DFT results

Within r²SCAN+SOC, the (110) AgAuGaSc surface in F-43m (6.9 Å film) (remark: doubtful: the cells may differ in a second way, such as a distortion that only some of them made, so their differences needn't come from the stated change) is found to have an electron work function of 4.15 eV.
Within r²SCAN, germanium incorporated on the lead sublattice (GePb) (3-fold site) in O4Pb3 in P4_2/mbc (1 in 12) is found to have a c lattice constant of 6.594 Å, a ⟨d_NN⟩ (dopant site, 3-fold coordination) of 1.927 Å and a ΔV_atom/V_atom of -1.969 %.
Within HISS, Pt substituting for Ni (site 1 of 3) in Mg3Ni5O8 in R-3m (1 in 10) (remark: not the ground state) is found to have a theoretical widest band gap in the vicinity of the Fermi level of 3.270 eV, a theoretical HOMO-LUMO energy gap ΔE_HL of 3.270 eV, a net μ_spin per cell of 18 Bohr magnetons and a largest single-site spin moment (m_max) of 1.776 Bohr magnetons.
A neutral In vacancy in MnAu5In in P4/mmm (28-atom cell) was studied in PBEsol (remark: doubtful), where its spin polarisation in the vicinity of the Fermi level equals -24.78 %.
Within HSE06, BaCu in R-3m (remark: doubtful: the average over energy may be far from the value at the Fermi level itself, and can even change the other way) is found to have a DOS within ~0.4 eV of E_F of 0.638 states/eV per atom.
Within r²SCAN, Sc3RhNi2SiGe2 in Amm2 is found to have an optical reflectance for 589 nm light of 45.57 %, a 589 nm refractive index of 3.298, an extinction coefficient at 589 nm of 2.401, a 193 nm refractive index of 1.688 and an extinction coefficient at 193 nm of 2.047.
BaCaF2 in R-3m was studied in r²SCAN+rVV10+SOC, where its V/N equals 25.9 Å^3/atom.
the (110) Cs5F4H surface in I4/m (20.1 Å film) was studied in HSE12s, where its E_vac − E_CBM equals 0.53 eV.
Gallium incorporated on the germanium sublattice (GaGe) in AgCaGeNi in P4/nmm (1 in 8) was studied in r²SCAN+SOC (remark: doubtful: it includes the strain energy of another functional's geometry), where its substitutional energy equals 0.32 eV.
Within PBEsol, CdMgO8Si2Zn2 in Pm is found to have a longitudinal sound velocity v_l (polycrystalline) of 7.144 km s⁻¹, a v_t (polycrystal) of 3.643 km s⁻¹ and a Debye temperature derived from elastic moduli of 573.6 K.
In the lab, Cd2EuSb2 (P-3m1) shows a saturation moment per atom of 1.39 μB (trigonal layered, CaAl2Si2 type, single crystal, 1.8 K, SQUID magnetization). Cd2EuSb2 in P-3m1 was studied in LDA, where its magnetization M equals 1.39 μB per atom.
Within r²SCAN, a neutral vacancy on the yttrium sublattice (VY) (site 2 of 3) in In4RuY5 in P4/mmm (40-atom cell, from the pure elements) is found to have a defect formation energy of 1.58 eV.
Within r²SCAN, Ca2CuIrN in P4/mmm is found to have a lattice constant a of 4.980 Å and a c lattice constant of 3.751 Å.
Mn substituting for B in BN in F-43m (1 in 27) was studied in HSE06 (remark: doubtful: differences from other cells or methods may come from unequal k-meshes, smearings or other settings), where its largest single-site spin moment (m_max) equals 3.522 Bohr magnetons.
GeHfNb2Si2Zr3 in Amm2 was studied in PET-MAD-S 1.6 (machine-learned potential), where its Debye temperature derived from elastic moduli equals 365.2 K.
Gallium incorporated on the mercury sublattice (GaHg) (site 3 of 3) in CdHg3S5Zn in Cm (1 in 9) was studied in r²SCAN, where its theoretical widest band gap in the vicinity of the Fermi level equals 0.220 eV and its theoretical HOMO-LUMO energy gap ΔE_HL equals 0.000 eV.
FrLi3Na2P2 in R-3m was studied in PBEsol, where its V/N equals 24.2 Å^3/atom.
Within PBEsol, Y3ZrO in Pm-3m is found to have a DOS within ~0.4 eV of E_F of 1.097 states/eV per atom.
The (100) surface of YNi2Sb2 in P4/nmm (6.5 Å film) was studied in HSE06 (remark: doubtful: it includes the strain energy of another functional's geometry), where its surface energy σ equals 0.91 J/m2.
A sheet of O3-NiO2 (2 layers) was studied in r²SCAN+D3(BJ) (remark: doubtful: two programs disagree under rVV10), where its hole eff. mass (directional harmonic avg.) equals 3.009 m₀.
Within HSE12, GaIn3La3Zn8 in P-1 (middle pair) (remark: doubtful: it includes the strain energy of another functional's geometry) is found to have a defect–defect interaction energy (negative if attractive) of 0.050 eV.
Within PBEsol, Cd substituting for Zn in BaIrZnIn in R3m (1 in 8) is found to have a substitutional energy of 0.44 eV.
Within vdW-DF2, Fe3SiV2 in P6_3/mmc (remark: doubtful: it includes the strain energy of another functional's geometry) is found to have an enthalpy of formation of -0.15 eV/atom.
Within BLYP, Ca substituting for Bi in tetragonal zircon BiVO4 in I41/amd (1 in 6) (remark: doubtful: it includes the strain energy of another functional's geometry) is found to have a substitutional energy of -2.78 eV.